Calculated properties

compound & space group & method & remark & enthalpy of formation [eV per atom] & lab value \\
\hline
RaI₃Br & P1, No. 1 & PBEsol & - & -1.4 & - \\
MgCd₃S₃Se & Cm, No. 8 & PET-OMAD-S (machine-learned potential) & - & -0.8 & - \\
Zr2HfTaC2N2 & C2/m & PBEsol & - & -1.4 & - \\
Li₄PtO₄ & I4/m, No. 87 & PBEsol & - & -1.5 & - \\
Li₂AgAsS₄ & I4̄2m, No. 121 & HSE06 & - & -0.7 & - \\
LaPd6Te2 & I4mm & HSE06 & doubtful: it includes the strain energy of another functional's geometry & -0.7 & - \\
W₂SeTe₃ & Pmc2₁, No. 26 & r2SCAN+SOC & doubtful: it includes the strain energy of another functional's geometry & -0.2 & - \\
MgAgBi & F4̄3m, No. 216 & PET-OMat-S (machine-learned potential) & - & -0.1 & - \\
TaMo₂C & P6₃/mmc, No. 194 & optB88-vdW & doubtful: it includes the strain energy of another functional's geometry & 0.0 & - \\
RbMn₄CrS₈ & Cm, No. 8 & PBEsol & - & -0.7 & - \\
Mg2CdZnO4 & I-42m & r2SCAN+D3(BJ)-ATM & - & -2.1 & - \\
AgInTe₂ & Pna2₁, No. 33 & HSE06 & - & -0.4 & AgInTe2 (I-42d): formation enthalpy = -115 kJ/mol, or -0.298 eV per atom (at 298 K, by electromotive force measurements) \\